First-principles data

[hybrid DFT (HSE06)] tetragonal K2SnCl6: calculated lowest direct band-gap energy E_dir = 3.995 eV
[HSE06@PBE] LaYTaNbO8 [P2, monoclinic], +1.5% equibiaxial strain in (001), other strain components zero: calculated lowest direct band-gap energy E_dir = 5.692 eV
[HSE06@PBE] ZrSi5N8 [Pm, monoclinic], +3% equibiaxial strain in (010), other strain components zero: calculated lowest direct band-gap energy E_dir = 3.527 eV
[GW (G0W0@PBE)] ScAlN2 [P3m1], +1.2% uniaxial strain along [11-20]: calculated lowest direct band-gap energy E_dir = 4.362 eV
[DFT-PBEsol] CdZnSe2 [P63mc, hexagonal], +3% (0001) biaxial strain: calculated lowest direct band-gap energy E_dir = 0.644 eV [observed: unstrained CdZnSe2 (alloy, F-43m): band gap = 2.1 eV (experimental value quoted from Adachi's 2009 compilation)]
[hybrid DFT (HSE06)] Sn3Si5 [Cmm2, orthorhombic]: calculated lowest direct band-gap energy E_dir = 0.340 eV
[TPSS] MgAlSe2I [P2/m, monoclinic], shear strain of +3.6% between the [001] and [010] directions: calculated lowest direct band-gap energy E_dir = 1.565 eV
[B3LYP+D3(BJ)-ATM] SnTi2O6 [C2], +1% biaxial strain in the (001) plane: calculated lowest direct band-gap energy E_dir = 5.587 eV
[DFT-PBE] delafossite CuAlO2 [R-3m, rhombohedral], +2.4% equibiaxial strain in (0001), other strain components zero: calculated lowest direct band-gap energy E_dir = 2.609 eV
[HSE06@PBE] InGaAl2O6 [R3], +1.6% biaxial strain in the (0001) plane: calculated lowest direct band-gap energy E_dir = 4.298 eV
[DFT (LDA)] Pb2HfTiO6 [Fm-3m, cubic], -1% (001) biaxial strain: calculated lowest direct band-gap energy E_dir = 2.401 eV
[PW91] Al3PAs2 [P3m1, trigonal], -0.5% (0001) biaxial strain: calculated lowest direct band-gap energy E_dir = 2.205 eV
[DFT (LDA)] PbSrHf2O6 [P4/mmm, tetragonal]: calculated lowest direct band-gap energy E_dir = 3.513 eV
[hybrid DFT (HSE06)] GeSi5C6 [P3m1, trigonal], at the lattice parameters of SnSi5C6: calculated lowest direct band-gap energy E_dir = 4.088 eV
[DFT-PBE] YSc2AlN4 [I4/mmm, tetragonal], +2% uniaxial strain parallel to [100]: calculated lowest direct band-gap energy E_dir = 0.351 eV
[hybrid DFT (HSE06)] Sc2GeSiO7 [Cm, monoclinic], -0.8% (001) biaxial strain: calculated lowest direct band-gap energy E_dir = 6.738 eV
[HSE06@PBE] hexagonal LaCl3 [P63/m, hexagonal], +3.6% equibiaxial strain in (0001), other strain components zero: calculated lowest direct band-gap energy E_dir = 6.255 eV [observed: unstrained LaCl3 (P63/m): optical gap = 6.53 eV (10 K, luminescence excitation spectrum)]
[r2SCAN+D3(BJ)] PbSnAs2 [R3m, rhombohedral]: calculated lowest direct band-gap energy E_dir = 0.561 eV
[PBE0] B20 RuSi, +1.5% uniaxial strain parallel to [001] (remark: doubtful: the step to a band edge, which was taken from another method's bands, may not hold here): calculated lowest direct band-gap energy E_dir = 1.472 eV [observed: unstrained RuSi (P213): band gap = 0.26 eV (electrical transport)]
[hybrid DFT (HSE06)] CdZn3S2Se2 [R3m, rhombohedral], -1.2% (11-20) biaxial strain: calculated lowest direct band-gap energy E_dir = 2.411 eV
[HSE06@PBE] MgCdS2 [P3m1, trigonal]: calculated lowest direct band-gap energy E_dir = 3.066 eV
[GLLB-SC] ScNbO4 [P-4m2, tetragonal], external pressure of 10 GPa: calculated lowest direct band-gap energy E_dir = 4.283 eV [observed: ScNbO4 (monoclinic wolframite-type, P2/c) at ambient pressure: band gap = 4.8 eV (powder, UV-vis diffuse reflectance)]
[rev-vdW-DF2] Cd2ZnTe3 [I-4m2, tetragonal]: calculated lowest direct band-gap energy E_dir = 0.603 eV
[HSE06@PBE] AgCl [F-43m, cubic], +3% uniaxial strain parallel to [110]: calculated lowest direct band-gap energy E_dir = 2.703 eV [observed: unstrained AgCl (phase not stated): smallest direct gap = 5.46 eV (4.2 K, exciton peak plus binding energy, optical absorption)]
[revPBE+SOC] cubic K2TeCl6 [Fm-3m, cubic]: calculated lowest direct band-gap energy E_dir = 2.765 eV
[DFT-PBE] InGaP2 [P3m1, trigonal]: calculated lowest direct band-gap energy E_dir = 0.491 eV [observed: Ga0.5In0.5P (alloy, F-43m): band gap = 1.9 eV (298 K, direct, random alloy (disordered Ga/In))]
[HSEsol] WSi3O8 [C2, monoclinic]: calculated lowest direct band-gap energy E_dir = 2.879 eV
[PBE+D3(BJ)] W4S7Se [Pm], -2.4% biaxial strain in the (001) plane: calculated lowest direct band-gap energy E_dir = 1.184 eV
[PBE0@PBE] La8N4S3Se3 [Pm, monoclinic]: calculated lowest direct band-gap energy E_dir = 3.118 eV
[DFT-PBE] RbCa4AsO3 [P-6m2, hexagonal], at the lattice parameters of KCa4AsO3: calculated lowest direct band-gap energy E_dir = 1.718 eV
[hybrid DFT (HSE06)] PbSnO3 [Pm-3m], on the lattice of PbTiO3: calculated lowest direct band-gap energy E_dir = 4.102 eV [observed: unstrained PbSnO3 (Fd-3m): band gap = 2.8 eV (powder, UV-vis diffuse reflectance)]
[HSE06@PBE] MgZn5O6 [P3m1, trigonal]: calculated lowest direct band-gap energy E_dir = 2.818 eV